Calculated properties

Calculations on ScAu₄ (space group I4/m, no. 87) (uniaxial strain ε = +0.8% along [110]) with r2SCAN yield a lattice constant c of 4.034 Å, a density of 15.58 g/cm³, a mean distance to the nearest neighbour of 2.883 Å, a shortest distance from Au to its first shell of neighbours of 2.877 Å, a longest distance from Au to its first shell of neighbours of 3.029 Å and a mean transverse strain of -0.285 %.
With PBEsol+DMFT, we obtain for LiHfRhGe (space group F-43m, no. 216) a largest lasting moment of a d shell in the paramagnet of 0.000 μB and a largest instantaneous moment of a d shell of 1.200 μB.
With LDA, we obtain for Sc₂Si₄O₁₁ (space group P-1, no. 2) (remark: doubtful: it includes the strain energy of another functional's geometry) a formation energy of -3.27 eV/atom.
With PBEsol, we obtain for Ca₃SeSiC₂ (space group Cmmm, no. 65) a formation energy of -0.20 eV/atom.
Calculations on Mg2Ir3Sb (space group P-3m1) with vdW-DF-cx yield a volume of 15.4 Å³/atom.
Calculations on SiC (space group P42/mnm) (+1.6% biaxial strain in the (001) plane) with r2SCAN yield a lattice constant a of 5.372 Å, a lattice constant c of 3.062 Å, a density of 3.014 g/cm³, a mean distance to the nearest neighbour of 1.870 Å, a shortest distance from Si to its first shell of neighbours of 1.870 Å and a longest distance from Si to its first shell of neighbours of 1.927 Å. As measured, unstrained SiC (4H, P63mc) has a density of 3.21 g/cm³.
Calculations on PbGe₂SeTe₂ (space group P3m1, no. 156) with rVV10 yield a formation energy of -0.25 eV/atom.
Calculations on MgAlPSe (space group R3m) with PBEsol yield a formation energy of -0.82 eV/atom.
Calculations on Pt₈Co₂ZnHg (space group I4/mmm, no. 139) with PBEsol yield an elastic constant C13 of 193.9 GPa, an elastic constant C33 of 321.8 GPa, an elastic constant C44 of 78.74 GPa, a largest spin moment on one atom of 2.000 μB, a Poisson's ratio (Hill average) of 0.351 and a longitudinal speed of sound in a polycrystal of 4.332 km/s.
Calculations on ZnCd2C3N6 (space group C2/m) (+2% biaxial strain in the (010) plane, other dimensions held) with r2SCAN (remark: without LO-TO splitting) yield a highest zone-center phonon frequency of 2013 cm-1.
With HSE06, we obtain for KBiF₄ (space group I4₁/amd, no. 141) a formation energy of -2.62 eV/atom.
With MACE-MPA-0 (machine-learned potential), we obtain for Ta4ZrVN6 (space group P-6) a volume of 11.2 Å³/atom.
Calculations on KN3 (space group R-3m) with HSE06 yield a volume of 20.9 Å³/atom. Experimentally, KN3 (I4/mcm) has a volume of 16.62 Å³/atom (diffraction).
Calculations on AgLi4NBr2 (space group R-3m) with MACE-MPA-0 (machine-learned potential) yield a formation energy of -0.69 eV/atom.
Calculations on K₂Li₂MgZnTe₄ (space group Cm, no. 8) with PBEsol yield a bulk modulus of 24 GPa.
Calculations on Ti2In (space group Cmcm) (-2.25% biaxial strain in the (001) plane) with MS-PBEl yield a volume of 17.8 Å³/atom.